First-principles data

Formula & Space group & Theory & Calculated energy gap [eV] & lab value \\
\hline
Ga3Al2N5 & Imm2 & r²SCAN & 3.09 & Al0.4Ga0.6N (alloy, wurtzite, P63mc): band gap = 4.22 eV (film, 295 K, optical transmission) \\